compound  space group  system  method  remark  result  experiment
PF3 (trifluorophosphine)  P63  -  rev-vdW-DF2  -  lattice constant a 5.882 Å; lattice constant c 4.847 Å; density 2.012 g/cm³; mean distance to the nearest neighbour 1.610 Å; shortest distance from P to its first shell of neighbours 1.610 Å; longest distance from P to its first shell of neighbours 1.610 Å  -
CoPt3Ni2Si3  Imm2  +1% uniaxial deformation along [001]  r²SCAN  -  lattice constant a 2.851 Å; lattice constant b 4.250 Å; lattice constant c 19.89 Å; density 11.65 g/cm³; mean distance to the nearest neighbour 2.348 Å; shortest distance from Ni to its first shell of neighbours 2.241 Å  -
Y4AuAsSe2  P2/m  -  r²SCAN  -  lattice constant a 7.138 Å; lattice constant b 4.056 Å; lattice constant c 7.217 Å; density 6.589 g/cm³; mean distance to the nearest neighbour 2.896 Å  -
InSbTe2  C2/m  -  r²SCAN  -  lattice constant a 18.76 Å; lattice constant b 4.281 Å; lattice constant c 7.541 Å; density 5.401 g/cm³; mean distance to the nearest neighbour 2.881 Å; β of the conventional cell 92.88 °  -
Ge2SeTe  Pmn21  +2.4% (010) biaxial strain  r²SCAN+rVV10  -  lattice constant a 4.071 Å; lattice constant b 11.25 Å; lattice constant c 4.734 Å; density 5.391 g/cm³; mean distance to the nearest neighbour 2.640 Å; shortest distance from Ge to its first shell of neighbours 2.535 Å  -
PdSn  Pnma  +1.6% uniaxial strain along [010]  r²SCAN  -  lattice constant a 6.113 Å; lattice constant b 3.977 Å; lattice constant c 6.433 Å; density 9.561 g/cm³; mean distance to the nearest neighbour 2.669 Å; shortest distance from Sn to its first shell of neighbours 2.669 Å  PdSn (oP8, Pnma): a = 6.13 Å (on the paper's own axes)
Rb2SrCdSb2  P-4m2  -  HSE  -  lattice constant a 5.200 Å; lattice constant c 8.738 Å; density 4.318 g/cm³; mean distance to the nearest neighbour 3.386 Å  -
ZrS (zirconium monosulfide)  P4/nmm  -  GGA-PBEsol  -  lattice constant a 3.580 Å; lattice constant c 5.404 Å; density 5.913 g/cm³; mean distance to the nearest neighbour 2.592 Å; shortest distance from Zr to another atom 2.592 Å  a = 3.55, c = 6.31 Å (diffraction)
Fe5Si  P-62m  -  GGA-PBEsol  -  lattice constant a 4.223 Å; lattice constant c 3.966 Å; density 8.329 g/cm³; mean distance to the nearest neighbour 2.429 Å; shortest distance from Si to its first shell of neighbours 2.428 Å; longest distance from Si to its first shell of neighbours 2.438 Å  -
TiVCr2N4  Pmm2  at 4.5 GPa  GGA-PBEsol  doubtful  lattice constant a 2.940 Å; lattice constant b 4.085 Å; lattice constant c 5.682 Å; density 6.298 g/cm³; mean distance to the nearest neighbour 2.022 Å; shortest distance from Cr to its first shell of neighbours 2.001 Å  -
FeCo3Pd  Imm2  -  GGA-PBEsol  -  lattice constant a 2.575 Å; lattice constant b 3.466 Å; lattice constant c 12.94 Å; density 9.754 g/cm³; mean distance to the nearest neighbour 2.450 Å  -
Ti2Co4CuRh  P4/mmm  at a pressure of 10 GPa  GGA-PBEsol  -  lattice constant a 3.594 Å; lattice constant c 13.87 Å; density 9.234 g/cm³; mean distance to the nearest neighbour 2.478 Å; shortest distance from Cu to its first shell of neighbours 2.452 Å; longest distance from Cu to its first shell of neighbours 2.541 Å  -
MnAl (manganese aluminum)  Imma  ferromagnetic order  GGA-PBEsol  -  lattice constant a 2.864 Å; lattice constant b 4.111 Å; lattice constant c 16.65 Å; density 5.552 g/cm³; mean distance to the nearest neighbour 2.465 Å  MnAl (τ (L1_0), P4/mmm): density 5.2 g/cm³
C8H6O4S2W  P-1  at a pressure of 3 GPa  HSE06+D3  -  lattice constant a 6.497 Å; lattice constant b 7.007 Å; lattice constant c 11.69 Å; density 2.875 g/cm³; mean distance to the nearest neighbour 1.238 Å; shortest distance from O to its first shell of neighbours 1.144 Å  C8H6O4S2W (P-1): a = 6.878, b = 7.6, c = 12.318 Å (single crystal, 100 K, single-crystal X-ray diffraction, on the paper's own axes)
YAu2GaAl  P4/nmm  +1.6% (001) biaxial strain  r²SCAN  -  lattice constant a 4.346 Å; lattice constant c 10.44 Å; density 9.762 g/cm³; mean distance to the nearest neighbour 2.671 Å; shortest distance from Y to its first shell of neighbours 3.280 Å; longest distance from Y to its first shell of neighbours 3.438 Å  -
PSF3 (thiophosphoryl trifluoride)  Pmn21  at a pressure of 2 GPa  HSE06+D3  -  lattice constant a 6.332 Å; lattice constant b 5.725 Å; lattice constant c 4.593 Å; density 2.394 g/cm³; mean distance to the nearest neighbour 1.599 Å; shortest distance from S to its first shell of neighbours 1.856 Å  -
Lu2BiO2  I4/mmm  at 8 GPa  r²SCAN  -  lattice constant a 3.715 Å; lattice constant c 12.72 Å; density 11.18 g/cm³; mean distance to the nearest neighbour 2.395 Å; shortest distance from O to its first shell of neighbours 2.155 Å; longest distance from O to its first shell of neighbours 2.155 Å  Lu2BiO2 (I4/mmm) at ambient pressure: a = 3.808 Å (powder)
Rh3Co13  Cmm2  -  GGA-PBEsol  -  lattice constant a 5.060 Å; lattice constant b 8.054 Å; lattice constant c 8.673 Å; density 10.10 g/cm³; mean distance to the nearest neighbour 2.446 Å; shortest distance from Rh to its first shell of neighbours 2.477 Å  -
Mg2Pd5P2  P4/mmm  -  r²SCAN  -  lattice constant a 4.055 Å; lattice constant c 8.376 Å; density 7.750 g/cm³; mean distance to the nearest neighbour 2.467 Å  -
LaTaO4 (lanthanum tantalate)  I41/a  at a pressure of 5 GPa  r²SCAN  -  lattice constant a 5.356 Å; lattice constant c 11.36 Å; density 7.822 g/cm³; mean distance to the nearest neighbour 1.972 Å; shortest distance from La to its first shell of neighbours 2.469 Å; longest distance from La to its first shell of neighbours 2.473 Å  -
C8H8N4O2  P21/c  -  HSE06+D3  -  lattice constant a 6.585 Å; lattice constant c 15.27 Å; density 1.631 g/cm³; mean distance to the nearest neighbour 1.135 Å; β of the conventional cell 100.1 °; shortest distance from H to its first shell of neighbours 1.006 Å  -
Pt3Ni2CuAl6  Cmmm  -  r²SCAN  -  lattice constant a 5.784 Å; lattice constant b 17.47 Å; lattice constant c 3.175 Å; density 9.607 g/cm³; mean distance to the nearest neighbour 2.580 Å  -
Fe6AlGe  P-6m2  ferromagnetic order  GGA-PBEsol  -  lattice constant a 5.080 Å; lattice constant c 4.123 Å; density 7.834 g/cm³; mean distance to the nearest neighbour 2.475 Å  -
InGeTe3  P-31m  -0.5% (0001) biaxial strain  r²SCAN+rVV10  -  lattice constant a 7.116 Å; lattice constant c 7.251 Å; density 5.956 g/cm³; mean distance to the nearest neighbour 2.628 Å; shortest distance from Te to its first shell of neighbours 2.574 Å; longest distance from Te to its first shell of neighbours 2.574 Å  -